Simulation summary

According to MACE-MPA-0 (machine-learned potential), CrPt2Cd (P4/mmm) has a volume of 16 A^3/atom. In experiments on unstrained Ba2CaCu2Tl2O8 (I4/mmm), the volume is 14.52 Å³/atom (diffraction). According to PET-MAD-S 1.6 (machine-learned potential), Tl-2212 (Ba2CaCu2Tl2O8) (+2.4% uniaxial strain along [100]) has a volume of 15 A^3/atom. According to MACE-MPA-0 (machine-learned potential), IrGa2O6 (Pnnm) (-1% uniaxial strain along [100]) has a volume of 11 A^3/atom. According to rev-vdW-DF2, B1 AlP has a volume of 16 A^3/atom.